First-principles data

Al6 Hf1 Y1 in P-6m2 was studied in r2SCAN, where its volume equals 18.0 Å³/atom.
Within r2SCAN, Mg4TaNbN6 in Cm is found to have a unit-cell edge length a of 5.953 Å, a length of lattice vector b of 10.13 Å, a lattice constant c of 5.241 Å, a mass per unit volume of 4.785 g/cm³, a mean distance to the closest neighbouring atom of 1.975 Å and a lattice parameter β (conventional cell) of 90.02 degrees.
Ru6 Ta1 Zn3 Zr2 in Cmmm was studied in r2SCAN, where its near-Fermi-level density of states (DOS, window half-width ≈ 0.4 eV) equals 0.767 states/eV per atom.
Within r2SCAN, Sc2Co4BCSi2 in Amm2 is found to have a mass per unit volume of 5.937 g/cm³, a mean distance to the closest neighbouring atom of 2.183 Å, a unit-cell edge length a of 5.066 Å, a length of lattice vector b of 5.063 Å, a lattice constant c of 8.824 Å and a mean B–neighbor distance (5 nearest neighbors) of 2.079 Å.
Within r2SCAN, Au1 Zn1 in P2_13 is found to have a resistivity ρ at 300 K of 12.2 μΩ cm. In the lab, Au1 Zn1 (Pm-3m) shows a resistivity of 7.9 μΩ cm (298 K).
Within HSE06, Pd5 Ta1 in Cmmm ((010)-plane biaxial strain: +1.6%) is found to have a near-Fermi-level density of states (DOS, window half-width ≈ 0.2 eV) of 0.366 states/eV per atom, an E_strain of 5.832 meV per atom and an average in-plane stress (tensile positive) of 3.639 GPa.
ordered MgS0.2Te0.8 in I-4m2 was studied in LDA, where its conduction-band effective mass equals 0.21 m₀.
Within BEEF-vdW, Ag2SiS3 in Cc is found to have a computed VBM–CBM gap of 1.41 eV.
Within MACE-MPA-0 (machine-learned potential), SrCaTe2 in R-3m is found to have a volume of 35.3 Å³/atom.
CdSnGe2O6 in R3 (on the lattice of MgSnGe2O6) was studied in r2SCAN+rVV10, where its mean distance to the closest neighbouring atom equals 1.933 Å.
Cd3 Sn1 Te4 in I-42m was studied in PBEsol, where its E_f equals -0.24 eV per atom.
In1 La1 Mg1 Sc1 in F-43m was studied in PET-OMAD-S (machine-learned potential), where its volume equals 25.6 Å³/atom.
Within r2SCAN, Ca1 Cu1 Ge2 Ru1 in I-4m2 is found to have a volume of 17.6 Å³/atom.
ZrTiSi2O8 in Immm (on the lattice of ZrTiGe2O8) was studied in PBEsol, where its computed VBM–CBM gap equals 1.23 eV.
Cs2NaInH6 in Fm-3m was studied in PBEsol (remark: without LO-TO splitting), where its ω_max(Γ) equals 1327 cm^-1.
Within r2SCAN+rVV10, spinel MgV2O4 (uniaxial strain ∥ [001]: +1.6%, transverse dimensions constant) (remark: not the ground state) is found to have a near-Fermi-level density of states (DOS, window half-width ≈ 0.4 eV) of 0.509 states/eV per atom, a degree of spin polarisation around EF of 99.64 %, a highest spin moment of any atom of 1.649 μ_B, an E_strain of 1.818 meV per atom and a uniaxial stress (+ tensile, − compressive) of 3.398 GPa. As measured, MgV2O4 (Fd-3m) has an ordered moment of 0.47 μB (for V, the component along c, at a low temperature, by neutron diffraction, on a single crystal).
Sn1 Te1 in P4_2/mmc was studied in PBEsol, where its volume equals 35.4 Å³/atom. Experimentally, Sn1 Te1 (Fm-3m) has a volume of 31.45 Å³/atom (diffraction).
Within HSE06, Cs2 Mg1 Pb1 S3 Se1 in Cm is found to have a mean Se–neighbor distance (2 nearest neighbors) of 2.643 Å and a mean S–neighbor distance (2 nearest neighbors) of 2.513 Å.
ordered AlP0.4As0.2Sb0.4 in R3m was studied in PBEsol (remark: doubtful: the gap is so narrow that the bands may be inverted), where its conduction-band effective mass equals 0.35 m₀.
Within AM05, Li2 N2 Si1 in I4/mmm is found to have a minimum optical phonon frequency ω_min at the Γ point (imaginary modes negative) of 219.6 cm^-1.
Mo1 Re1 S6 Ti1 in P3m1 was studied in r2SCAN+rVV10, where its volume equals 18.2 Å³/atom.
AgSc2In in P4/mmm was studied in HSE06, where its near-Fermi-level density of states (DOS, window half-width ≈ 0.2 eV) equals 0.516 states/eV per atom.
Within HISS, Bi1 Ca3 In6 Sb2 in C2/m is found to have a volume of 27.6 Å³/atom.
Within r2SCAN, Au1 Sn2 in Pnnm ((010)-plane biaxial strain: +4.5%) is found to have a near-Fermi-level density of states (DOS, window half-width ≈ 0.2 eV) of 0.420 states/eV per atom and an average in-plane stress (tensile positive) of 0.559 GPa.
Within PBEsol+DMFT, Hf2 Mo1 in I4/mmm (constrained to the Ti2Mo lattice) is found to have a max. long-lived d moment (PM state) of 0.150 μ_B, a max. instantaneous d moment of 1.706 μ_B and a quasi-particle mass in units of the bare band mass of 1.051.
N2 Se1 Ti2 in P-3m1 was studied in mTASK, where its near-Fermi-level density of states (DOS, window half-width ≈ 0.2 eV) equals 0.080 states/eV per atom.
Nb1 O5 V1 in P4/nmm (3 GPa) was studied in HSE06, where its volume equals 13.0 Å³/atom.
Lu3TeS2 in P-3m1 was studied in LDA (remark: doubtful: it includes the strain energy of another functional's geometry), where its E_f equals -1.75 eV per atom.
Within PET-OMat-S (machine-learned potential), Al4 Ge1 Ni1 in P4/mmm (remark: without LO-TO splitting) is found to have an ω_max(Γ) of 344 cm^-1.
Bi1 Cs1 F6 Rb2 in R3 ((0001)-plane biaxial strain: +0.5%) was studied in PET-MAD-S 1.6 (machine-learned potential), where its volume equals 23.4 Å³/atom.
Be1 Cd1 Se5 Zn3 in Imm2 was studied in optPBE-vdW, where its volume equals 23.7 Å³/atom.
Within PET-OMat-S (machine-learned potential), ScHfAl4 in F-43m (remark: without LO-TO splitting) is found to have an ω_max(Γ) of 483 cm^-1.